Simulation summary

Hg3WF6 (P-31m)
functional: rev-vdW-DF2
theoretical density: 7.19 g/cm3
energy above the lowest-energy combination of other phases: 52 meV/atom
electronic DOS g(EF): 0.84 per eV per atom

trigonal AgHgScI₆ (No. 149)
functional: HSE06
calculated Eg (direct): 2.08 eV

Ti2Rh (I4/mmm)
functional: r²SCAN
average volume per atom: 15.2 Å³ per atom

half-Heusler MgPtSb (F-43m)
functional: GGA-PBEsol
ω_log: 11.7 meV
λL (clean limit): 38 nm
superconducting coherence length in the clean limit: 4522 nm
λ⟨ω²⟩: 96 meV²

Tl4BaS3 (I4/mcm)
functional: r2SCAN, averaged at 300 K
mean hole effective mass mh*: 0.30 m_e

Sc2BiAs (P63/mmc)
functional: r²SCAN
net magnetic moment μ: 0.00 Bohr magnetons per atom

triclinic Ba(SeH)₂ (No. 2)
functional: DD-r2SCANH with spin-orbit coupling
excess of the smallest direct bandgap over the fundamental bandgap at the DD-r2SCANH level: 0.05 eV

cubic elpasolite CLLB
functional: G0W0 from r2SCAN (with r2SCAN's spin-orbit coupling added)
calculated lowest direct G₀W₀ quasiparticle gap including SOC: 6.69 eV
lowest direct bandgap relative to the fundamental bandgap (one-shot GW with spin-orbit interaction): 0.00 eV

rhombohedral ZnHf(BO₃)₂ (No. 148)
functional: r²SCAN
net magnetic moment μ: 0.00 Bohr magnetons per atom

orthorhombic TiP₂Se₂S₄ (No. 43), gap: HSE06, wavelength: 589, thickness: 500
functional: r2SCAN+rVV10 with independent particles and HSE06's gap, where absorption reaches 1 per μm
photon energy at which the absorption coefficient reaches 1 μm⁻¹: 2.15 eV

YFeSi2 (P21/m)
functional: r²SCAN
theoretical density: 5.15 g/cm3
energy above the lowest-energy combination of other phases: -13 meV/atom
energy of cohesion: 5.16 eV/atom
electronic DOS g(EF): 0.37 per eV per atom

monoclinic Li₂GaAlO₄ (No. 7)
functional: G0W0 from r2SCAN
calculated difference between the direct and fundamental G0W0 band gaps without excitonic effects: 0.00 eV

tetragonal Cs₂KCuO₂ (No. 136)
functional: r2SCAN+rVV10
theoretical density: 4.40 g/cm3
energy above the lowest-energy combination of other phases: 50 meV/atom
energy of cohesion: 3.22 eV/atom

monoclinic strontium tellurite (SrTeO₃) (No. 7), spin-unpolarized
functional: r²SCAN
average volume per atom: 17.6 Å³ per atom
expt.: SrTeO3 (C2): volume 17.89 Å³/atom (295 K, diffraction)

tetragonal ThBe₂Ge₂ (No. 139)
functional: r²SCAN
formation enthalpy: -0.34 eV/atom

hexagonal LaAc₄ (No. 194)
functional: r2SCAN+rVV10
theoretical density: 8.08 g/cm3
energy of cohesion: 3.91 eV/atom

rhombohedral TlCoO₂ (No. 166)
functional: r2SCAN+U
net magnetic moment μ: 0.00 Bohr magnetons per atom

Sr2Zn2Br (P63/mmc)
functional: GGA-PBEsol
formation enthalpy: -0.80 eV/atom

ZnCl2 (P3121)
functional: r2SCAN+rVV10, for one domain at 0 K
absolute c-axis piezoelectric strain coefficient d33: 0.0 pC/N

CaMgAg (Pnma)
functional: GGA-PBEsol
net magnetic moment μ: 0.00 Bohr magnetons per atom

hexagonal Th₂Pb (No. 194)
functional: r²SCAN
theoretical density: 11.98 g/cm3
energy of cohesion: 5.21 eV/atom
electronic DOS g(EF): 0.501 per eV per atom

hexagonal barium carbonate (BaCO₃) (No. 186)
functional: r²SCAN
average volume per atom: 15.1 Å³ per atom
expt.: BaCO3 (Pnma): volume 15.23 Å³/atom (diffraction)

rhombohedral InZrS₂ (No. 160)
functional: r²SCAN
average volume per atom: 23.5 Å³ per atom

rhombohedral In₂ZrBr₆ (No. 148)
functional: r2SCAN+rVV10
net magnetic moment μ: 0.00 Bohr magnetons per atom